{"formula": "orthorhombic CoNiSi2", "sg": "Pmc2_1", "case": "tin on the silicon site (next to 4 Co, 2 Ni and 2 Si), 1 of 16 replaced", "xc": "r²SCAN", "density of states within about 0.4 eV of the Fermi level [states/eV per atom]": 0.303}
{"formula": "monoclinic FeNi", "sg": "C2/m", "experiment": "FeNi (alloy, Fm-3m): ordered moment = 2.6 μB (for Fe, neutron diffuse scattering)", "xc": "GGA-PBE", "density of states within about 0.4 eV of the Fermi level [states/eV per atom]": 1.052, "spin polarisation near the Fermi level [%]": -51.98, "largest spin moment on one atom [μB]": 2.565}